orthorhombic MoCoB (Pnma) / GGA-PBE / lattice constant a: 5.739 Å / lattice parameter b: 3.239 Å / c lattice constant: 6.606 Å / crystal density: 8.960 g cm⁻³ / mean nearest-neighbour distance: 2.179 Å / minimum first-shell distance around B: 2.077 Å; vs experimental value: a = 5.767, b = 3.251, c = 6.649 Å (diffraction, on the paper's own axes)
RuCo2NiSi8 (C2/m) / GGA-PBE / lattice constant a: 12.86 Å / lattice parameter b: 3.824 Å / c lattice constant: 6.683 Å / crystal density: 5.151 g cm⁻³ / mean nearest-neighbour distance: 2.325 Å / interaxial angle β in the conventional cell: 99.72 °
orthorhombic LiRh3 (Imm2), +0.8% equibiaxial strain in (100) / GGA-PBE / lattice constant a: 2.666 Å / lattice parameter b: 8.721 Å / c lattice constant: 4.718 Å / crystal density: 9.557 g cm⁻³ / mean nearest-neighbour distance: 2.615 Å / minimum first-shell distance around Rh: 2.600 Å
rhombohedral CoPd (R-3m), uniaxially strained by +1.5% along [0001] / GGA-PBE / lattice constant a: 2.671 Å / c lattice constant: 13.08 Å / crystal density: 10.19 g cm⁻³ / mean nearest-neighbour distance: 2.671 Å / minimum first-shell distance around Co: 2.671 Å / d_max from Co to its first coordination shell: 2.671 Å
CuO (P63/mmc), +1% biaxial strain in the (0001) plane / PBE+D3(BJ) / lattice constant a: 3.237 Å / c lattice constant: 16.75 Å / crystal density: 5.213 g cm⁻³ / mean nearest-neighbour distance: 1.870 Å / minimum first-shell distance around O: 1.869 Å / d_max from O to its first coordination shell: 1.870 Å; vs experimental value: unstrained CuO (monoclinic, C2/c): density 6.4 g/cm³ (298 K)
ReNBr (P-6m2) / rVV10 / lattice constant a: 2.987 Å / c lattice constant: 11.54 Å / crystal density: 10.44 g cm⁻³ / mean nearest-neighbour distance: 2.393 Å
orthorhombic Ga2TeSe (Fmmm) / GGA-PBE / lattice constant a: 6.567 Å / lattice parameter b: 11.33 Å / c lattice constant: 11.43 Å / crystal density: 5.406 g cm⁻³ / mean nearest-neighbour distance: 2.724 Å
tetragonal SrIBr (P4/nmm) / GGA-PBE / lattice constant a: 5.506 Å / c lattice constant: 7.747 Å / crystal density: 4.164 g cm⁻³ / mean nearest-neighbour distance: 3.341 Å / minimum first-shell distance around I: 3.450 Å / d_max from I to its first coordination shell: 3.893 Å
nitratine (NaNO3), -0.75% equibiaxial strain in (11-20) / GGA-PBE / lattice constant a: 5.140 Å / c lattice constant: 16.91 Å / crystal density: 2.175 g cm⁻³ / mean nearest-neighbour distance: 1.498 Å / minimum first-shell distance around N: 1.267 Å / d_max from N to its first coordination shell: 1.268 Å; vs experimental value: unstrained NaNO3 (G0_1 type, R-3c): density 2.257 g/cm³; unstrained NaNO3 (nitratine, calcite type, R-3c): a = 5.06, c = 16.81 Å
tetragonal Sr3Fe2O5Br2 (I4/mmm), uniaxially strained by +2.25% along [001] / PBE+D3(BJ) / lattice constant a: 3.915 Å / c lattice constant: 26.13 Å / crystal density: 5.095 g cm⁻³ / mean nearest-neighbour distance: 2.308 Å / minimum first-shell distance around Sr: 2.540 Å / d_max from Sr to its first coordination shell: 2.876 Å; vs experimental value: unstrained Sr3Fe2O5Br2 (I4/mmm): a = 3.955, c = 25.415 Å (diffraction)
orthorhombic V2MnO3F3 (Pmn21) / PBE+U / lattice constant a: 9.350 Å / lattice parameter b: 4.726 Å / c lattice constant: 4.795 Å
trigonal GaAlN2 (P3m1), uniaxially strained by +1% along [0001] / GGA-PBEsol / lattice constant a: 3.140 Å / c lattice constant: 5.146 Å / crystal density: 4.712 g cm⁻³ / mean nearest-neighbour distance: 1.914 Å / minimum first-shell distance around N: 1.907 Å / d_max from N to its first coordination shell: 1.970 Å
hexagonal CoTiSn (P63/mmc) / GGA-PBE / lattice constant a: 4.435 Å / c lattice constant: 5.533 Å / crystal density: 7.946 g cm⁻³ / mean nearest-neighbour distance: 2.629 Å / minimum first-shell distance around Co: 2.561 Å / d_max from Co to its first coordination shell: 2.910 Å
cubic V2Fe21B6 (Fm-3m) / GGA-PBE / lattice constant a: 10.56 Å
orthorhombic Dy3Fe2Si7 (Cmmm) / GGA-PBE / lattice constant a: 4.010 Å / lattice parameter b: 24.51 Å / c lattice constant: 4.086 Å
tetragonal VO2 (I4/m), pressure: 15 GPa / GGA-PBE / lattice constant a: 9.598 Å / c lattice constant: 2.793 Å / crystal density: 4.283 g cm⁻³ / mean nearest-neighbour distance: 1.810 Å / minimum first-shell distance around O: 1.783 Å / d_max from O to its first coordination shell: 2.038 Å; vs experimental value: VO2 (P21/c) at ambient pressure: density 4.65 g/cm³; VO2 (VO2 (A_H), I4/m) at ambient pressure: a = 8.476, c = 3.824 Å
trigonal Sn2SeCTe5 (P3m1) / rev-vdW-DF2 / lattice constant a: 4.119 Å / c lattice constant: 17.02 Å / crystal density: 6.417 g cm⁻³ / mean nearest-neighbour distance: 2.856 Å
rhombohedral In3GaO6 (R3), +1% equibiaxial strain in (0001) / GGA-PBE / lattice constant a: 5.509 Å / c lattice constant: 14.32 Å / crystal density: 6.753 g cm⁻³ / mean nearest-neighbour distance: 2.087 Å / minimum first-shell distance around In: 2.144 Å / d_max from In to its first coordination shell: 2.321 Å
MnFe2CoNi8 (Pmm2), -2.4% uniaxial strain along [010] / GGA-PBE / lattice constant a: 3.570 Å / lattice parameter b: 3.486 Å / c lattice constant: 10.73 Å / crystal density: 8.640 g cm⁻³ / mean nearest-neighbour distance: 2.480 Å / minimum first-shell distance around Co: 2.471 Å
orthorhombic SnTiO2Se (Pmm2), pressure: 15 GPa / GGA-PBEsol / lattice constant a: 3.846 Å / lattice parameter b: 4.759 Å / c lattice constant: 3.859 Å / crystal density: 6.525 g cm⁻³ / mean nearest-neighbour distance: 2.142 Å / minimum first-shell distance around Se: 2.454 Å
trigonal MgCdZnO3 (P3m1), +1% equibiaxial strain in (0001) / GGA-PBEsol / lattice constant a: 3.377 Å / c lattice constant: 16.16 Å / crystal density: 5.206 g cm⁻³ / mean nearest-neighbour distance: 2.016 Å / minimum first-shell distance around Mg: 1.967 Å / d_max from Mg to its first coordination shell: 2.026 Å
hexagonal MoB2 (P63/mmc), uniaxially strained by +0.75% along [1-100] / r²SCAN / lattice constant a: 3.031 Å / c lattice constant: 13.92 Å / crystal density: 7.082 g cm⁻³ / mean nearest-neighbour distance: 1.938 Å / minimum first-shell distance around Mo: 2.217 Å / d_max from Mo to its first coordination shell: 2.362 Å; vs experimental value: unstrained MoB2 (phase not stated): density 7.78 g/cm³ (X-ray density from lattice constants)
rhombohedral Fe5Co4Ni (R-3m), +1.5% equibiaxial strain in (0001) / GGA-PBEsol / lattice constant a: 4.018 Å / c lattice constant: 24.02 Å / crystal density: 8.511 g cm⁻³ / mean nearest-neighbour distance: 2.394 Å / minimum first-shell distance around Ni: 2.416 Å / d_max from Ni to its first coordination shell: 2.460 Å
rhombohedral AlIn3O6 (R3), -0.8% equibiaxial strain in (0001) / GGA-PBE / lattice constant a: 5.341 Å / c lattice constant: 14.35 Å / crystal density: 6.569 g cm⁻³ / mean nearest-neighbour distance: 2.010 Å / minimum first-shell distance around Al: 1.931 Å / d_max from Al to its first coordination shell: 2.001 Å
orthorhombic Ge3Si5 (Amm2), -2% equibiaxial strain in (100) / GGA-PBEsol / lattice constant a: 3.947 Å / lattice parameter b: 7.642 Å / c lattice constant: 10.79 Å / crystal density: 3.655 g cm⁻³ / mean nearest-neighbour distance: 2.345 Å / minimum first-shell distance around Ge: 2.362 Å
monoclinic HfTiO4 (Pc) / r²SCAN / lattice constant a: 4.836 Å / lattice parameter b: 5.322 Å / c lattice constant: 4.995 Å / crystal density: 7.526 g cm⁻³ / mean nearest-neighbour distance: 1.922 Å / interaxial angle β in the conventional cell: 94.78 °; vs experimental value: HfTiO4 (Pbcn): density 7.21 g/cm³
tetragonal Fe2Pt3Pd3 (P4mm), +2.4% equibiaxial strain in (001) / GGA-PBEsol / lattice constant a: 3.932 Å / c lattice constant: 7.444 Å / crystal density: 14.66 g cm⁻³ / mean nearest-neighbour distance: 2.700 Å / minimum first-shell distance around Pd: 2.695 Å / d_max from Pd to its first coordination shell: 2.780 Å
monoclinic HfZrN2O (Cm), +4.5% equibiaxial strain in (010) / r²SCAN / lattice constant a: 14.30 Å / lattice parameter b: 3.185 Å / c lattice constant: 8.549 Å / crystal density: 8.167 g cm⁻³ / mean nearest-neighbour distance: 2.152 Å / minimum first-shell distance around Hf: 2.067 Å
orthorhombic K2MnCrF7 (Imma) / PBE+U / lattice constant a: 7.753 Å / lattice parameter b: 10.92 Å / c lattice constant: 8.164 Å
Zr6AlSb (C2/m), -1% biaxial strain in the (001) plane / GGA-PBEsol / lattice constant a: 10.10 Å / lattice parameter b: 4.188 Å / c lattice constant: 8.740 Å / crystal density: 6.895 g cm⁻³ / mean nearest-neighbour distance: 2.999 Å / minimum first-shell distance around Sb: 3.100 Å
Ag5CuSn2 (Pm), +3% biaxial strain in the (001) plane / GGA-PBE / lattice constant a: 5.288 Å / lattice parameter b: 4.939 Å / c lattice constant: 5.841 Å / crystal density: 9.148 g cm⁻³ / mean nearest-neighbour distance: 2.889 Å / minimum first-shell distance around Ag: 2.871 Å
greenockite (CdS), uniaxially strained by -2.4% along [11-20] / GGA-PBEsol / lattice constant a: 4.141 Å / c lattice constant: 6.759 Å / crystal density: 4.869 g cm⁻³ / mean nearest-neighbour distance: 2.518 Å / minimum first-shell distance around S: 2.518 Å / d_max from S to its first coordination shell: 2.526 Å; vs experimental value: unstrained CdS (P63mc): density 4.8 g/cm³ (Ag-activated scintillator); unstrained CdS (wurtzite, P63mc): a = 4.13, c = 6.69 Å